MgPd5Te [P4/mmm] | DFT (PBEsol) | formation energy -0.5 eV per atom
BaGeLi2Te4(3 1 0) surface [I-42m] | DFT (r2SCAN) | surface energy 0.4 J/m²
LiGe2Te3 [Pnma] | Boltzmann equation in r2SCAN+rVV10 | mean width of the phonons, as a share of their frequency, in r2SCAN with dispersion forces at 300 K 15.3 %
CaMnB2O5 [P21/c] | r2SCAN+U | volume 11 Å³ per atom [measured: volume = 10.90 Å³/atom (diffraction)]
BiGe2Sr5 [I4/mcm] | DFT (r2SCAN) | mean absorption of a small sphere in water from 400 to 700 nm 13.1 μm² per μm³
GeSbTe3 [R3m] | the Boltzmann equation for a metal (on r2SCAN's electron-phonon coupling, with PBEsol's spin-orbit correction) | resistivity at 300 K of a square wire 8 nm wide in r2SCAN, with any correction for spin-orbit coupling 68.8 μΩ cm | Drude lifetime of the electrons at 300 K in r2SCAN, with any correction for spin-orbit coupling 6.7 fs | ratio of the highest to the lowest resistivity by direction 2.40 | phonon-limited resistivity at 300 K along the best direction 48.21 μΩ cm
CdO3V [Pnma] | r2SCAN+rVV10 (remark: the magnetic order is undecided) | largest atomic moment 0.71 μB | magnetisation 0.18 T | lead of parallel spins over the best other order 1 meV per magnetic atom [measured: net moment = 0.2 μB/atom (roughly, at 2 K, by SQUID magnetometry, on a polycrystal)]
AgCuMgSiTe4 [I-4] | r2SCAN+rVV10 | density 5.25 g/cm³ | energy above competing phases 28 meV/atom | cohesive energy 3.30 eV/atom
Nd2Cu2Hg [Cmmm] | r2SCAN, for the best-conducting or the mean polarisation | energy of the lowest plasmon for the best-conducting or the mean polarisation 12.32 eV
YCuTe2 [P2/m] | perturbation theory (r2SCAN) | electronic permittivity, as AMSET was given it 11.1
CuBS2 [I-42d] | r2SCAN+rVV10 | net magnetic moment 0.0 μB per atom
KPSe5Ti [C2/m] | DFT (r2SCAN) | volume 29 Å³ per atom
F6NiPb(01-12) surface [R-3] | r2SCAN+U | surface energy 0.5 J/m²
ordered Sn0.875Ge0.125O2 [Immm] | DFT (r2SCAN) | lattice thermal conductivity along a at 300 K by the Boltzmann equation in r2SCAN 25.29 W/(m K) | lattice thermal conductivity along b at 300 K by the Boltzmann equation in r2SCAN 24.39 W/(m K) | lattice thermal conductivity along c at 300 K by the Boltzmann equation in r2SCAN 28.99 W/(m K) | free path beyond which half of the heat is carried at 300 K by the Boltzmann equation in r2SCAN 73.3 nm | mean lattice thermal conductivity with one isotope of each element at 300 K by the Boltzmann equation in r2SCAN 27.26 W/(m K) | share of the heat-carrying phonons' scattering that is by four-phonon collisions at 300 K by the Boltzmann equation in r2SCAN 4.0 %
CuV5O12 [C2/m] | r2SCAN+U | volume 11 Å³ per atom
SrRh12B6 [R-3m], (12-32) surface | DFT (r2SCAN) | surface energy 2.1 J/m²
Ga2SiS [I-42d] | hybrid DFT (HSE06) | formation energy -0.3 eV per atom
Ba2O3Pb [P-1] | hybrid DFT (HSE06) | formation energy -2.1 eV per atom
MnO9Sr3Ti2 [P-3m1] | Meep, on r2SCAN+U with the gap of HSE06 | wire-grid extinction ratio at 248 nm 29.6 dB | wire-grid transmittance at 248 nm 45 %
Au5Sr2Zn5(1 0 0) surface [Cmmm] | DFT (r2SCAN) | work function 4.0 eV
distrontium iridium tetroxide (Sr2IrO4) [I4/mmm] | DFT (r2SCAN) (remark: the magnetic order is undecided) | largest atomic moment 0.42 μB | magnetisation 0.11 T | size of the spin polarisation at Fermi level 64 % | lead of parallel spins over the best other order 0.0 meV per magnetic atom [measured: Sr2IrO4 (I41/acd): ordered moment = 0.3 μB (for Ir), saturation moment per atom = 0.0071 μB (polycrystal, 5 K, weak ferromagnet, value at 70 kOe, magnetometry)]
LiCaAs [Pnma] | optB86b-vdW | density 3.35 g/cm³ | energy above competing phases -84 meV/atom
ErAl3Ge3 [R-3] | hybrid DFT (HSE06) (remark: without scattering by electrons; metallic, and in good metals electrons carry most of the heat; the lattice part leaves out scattering by electrons, so may be too high) | lattice thermal conductivity along a at 300 K by the Boltzmann equation in HSE06 4.62 W/(m K) | lattice thermal conductivity along b at 300 K by the Boltzmann equation in HSE06 4.62 W/(m K) | lattice thermal conductivity along c at 300 K by the Boltzmann equation in HSE06 3.92 W/(m K) | mean lattice thermal conductivity with one isotope of each element at 300 K by the Boltzmann equation in HSE06 4.46 W/(m K) | lattice thermal conductivity in its best direction at 300 K by the Boltzmann equation in HSE06 4.62 W/(m K)
GaO3Si [P21] | DFT (PBEsol) | bulk modulus 36 GPa